orthorhombic cesium thulium zinc telluride CsTmZnTe3 (Cmcm, #63) | r2SCAN0 | volume: 36.0 Å3/atom [experiment: volume = 34.86 Å³/atom (153 K, diffraction)]